Computed values

## BaTiO3 (space group P63/mmc)
DFT-r2SCAN results
calculated energy gap: 2.10 eV
expt.: BaTiO3 (P4mm): band gap 3.3 eV (n-type)

## SnNiPt5Si2 (space group I-4m2)
PET-OMat-S (machine-learned potential) results
B_0: 163 GPa

## SrGeCl6 (space group R-3m)
SCAN results
m_e*: 0.41 m_0

## Sc2S2Te (space group Immm)
DFT (LDA) results
volume per atom: 23.3 Å^3/atom

## Ta2PbKO6 (space group Fm-3m), -1% [110] uniaxial strain
DFT-PBEsol results
DOS near E_F (about ±0.2 eV): 0.244 states/eV per atom
strain energy per atom: 0.819 meV per atom
uniaxial stress (+ tensile, − compressive): -1.955 GPa

## SnAu2Sb (space group P4/mmm)
SevenNet-l3i5 (machine-learned potential) results
formation enthalpy: -0.10 eV atom⁻¹

## U3O8 (space group Cmmm), +2.25% biaxial strain in the (010) plane
DFT-HSE06 results
remark: doubtful
calculated energy gap: 2.83 eV
expt.: U3O8 (Amm2): band gap 1.89 eV (film, UV-vis spectroscopy)

## HgCu2SiSeS2Te (space group Cm), +2% [001] uniaxial strain
r²SCAN+D3(BJ)+SOC results
remark: doubtful
hole effective mass (harmonic mean over directions): 0.806 m_0

## Si2GeSn (space group P2/m), +1.5% biaxial strain in the (010) plane
r²SCAN-L results
volume per atom: 24.7 Å^3/atom

## Ti3SbO2 (space group P-3m1), at p = 12 GPa
SOGGA11 results
DOS near E_F (about ±0.2 eV): 0.841 states/eV per atom

## AsOF (space group Cc), at p = 8 GPa
HSE06+D3 results
volume per atom: 12.9 Å^3/atom

## Ga4HgAs4Se (space group R3m)
mBEEF results
remark: doubtful: it includes the strain energy of another functional's geometry
formation enthalpy: -0.37 eV atom⁻¹